First-principles data

GaAuSe2 (No. 5) (cell parameters taken from AuInSe2) was studied in DFT (PBEsol), where its lowest optical phonon at the zone centre (negative if imaginary) equals 21.28 cm⁻¹.
Ni2MnGd2 (No. 71) was studied in DFT (PBEsol), where its longitudinal speed of sound in a polycrystal equals 3.668 km/s, its transverse speed of sound in a polycrystal equals 1.641 km/s and its elastic Debye temperature equals 211.4 K.
Within DFT (PBEsol), In3Al5P6Bi2 (R3m) is found to have a formation energy of -0.20 eV/atom.
Ca2Pd3Au (R-3m) was studied in DFT (r2SCAN), where its density equals 8.527 g/cm³, its mean distance to the nearest neighbour equals 2.890 Å, its lattice constant a equals 5.490 Å, its lattice constant c equals 13.35 Å and its mean distance from the Au site to its 6 nearest neighbours equals 2.731 Å.
Within DFT (PBEsol), CdNi4Yb (No. 216) ((111) in-plane biaxial strain of -3%, no out-of-plane cell relaxation) is found to have a density of states within about 0.2 eV of the Fermi level of 2.539 states/eV per atom, an energy relative to the unstrained cell of 29.15 meV/atom and a mean in-plane stress, positive in tension of -12.49 GPa.
GaAgZn2 (No. 123) was studied in DFT (r2SCAN), where its volume equals 15.8 Å³/atom.
Within PET-OMat-S (machine-learned potential), Sn2Cd2Mg2Se5S (No. 8) is found to have a volume of 23.8 Å³/atom.
MoWNbTa (No. 216) was studied in TM, where its density of states within about 0.2 eV of the Fermi level equals 0.663 states/eV per atom and its mean Fermi velocity equals 7.122 10⁵ m/s.
RuCaO4 (No. 88) was studied in DFT (r2SCAN) (remark: without LO-TO splitting), where its highest zone-center phonon frequency equals 835 cm-1.
Within MVS, AuAlTe2 (I-42d) is found to have a mean electron effective mass of 0.16 m_e.
Within DFT (PBEsol), Y2BiSbO8 (Cmmm) is found to have a formation energy of -2.25 eV/atom.
gold (Au) (No. 225) (+3% strain applied along the [001] axis) was studied in hybrid DFT (HSE06), where its volume equals 17.6 Å³/atom. As measured, unstrained Au (Fm-3m) has a volume of 16.88 Å³/atom (293 K, diffraction).
PbCaBa2Se4 (No. 10) was studied in DFT (r2SCAN), where its formation energy equals -1.91 eV/atom.
scandium monoantimonide (ScSb) (No. 194) (pressure: 1 GPa) was studied in DFT (r2SCAN), where its density of states within about 0.2 eV of the Fermi level equals 0.189 states/eV per atom, its mean Fermi velocity equals 4.983 10⁵ m/s, its Drude plasma energy (mean over directions) equals 2.307 eV, its Drude plasma energy (in the basal plane) equals 2.442 eV, its Drude plasma energy (along c) equals 2.009 eV and its resistivity times mean free path, ρλ (mean over directions) equals 54.36 10⁻¹⁶ Ω m².
ZnMg3SeTe3 (No. 160) was studied in DFT (r2SCAN), where its mean electron effective mass equals 0.17 m_e.
CuZrSi (No. 187) was studied in DFT (r2SCAN), where its density equals 6.348 g/cm³, its mean distance to the nearest neighbour equals 2.466 Å, its lattice constant a equals 3.903 Å and its mean distance from the Si site to its 3 nearest neighbours equals 2.254 Å.
AuCsBr6 (No. 148) was studied in r2SCAN+D3(BJ)-ATM, where its calculated band gap equals 0.78 eV.
ZnHg2Mg2Se5 (No. 160) was studied in DFT (r2SCAN) (remark: without LO-TO splitting), where its highest zone-center phonon frequency equals 313 cm-1.
Within DFT (PBEsol), VZrHf2N4 (No. 25) is found to have a formation energy of -1.60 eV/atom.
MoMgSrBaO6 (No. 216) was studied in DFT (LDA), where its volume equals 12.4 Å³/atom.
Within DFT (r2SCAN), Cd2Zn3Se2Te3 (R3m) is found to have a mean electron effective mass of 0.11 m_e.
NbTl2FrS4 (No. 121) was studied in PET-MAD-S 1.6 (machine-learned potential), where its volume equals 32.5 Å³/atom.
Within DFT (PBEsol), RhAuSn2 (P-3m1) is found to have an elastic constant C33 of 241.6 GPa, an elastic constant C44 of 53.65 GPa, a Drude plasma energy (mean over directions) of 6.781 eV, a Drude plasma energy (in the basal plane) of 7.510 eV, a Drude plasma energy (along c) of 5.015 eV and a resistivity times mean free path, ρλ (mean over directions) of 10.15 10⁻¹⁶ Ω m².
Nb3Hf (No. 225) was studied in DFT (PBEsol), where its bulk modulus equals 159 GPa.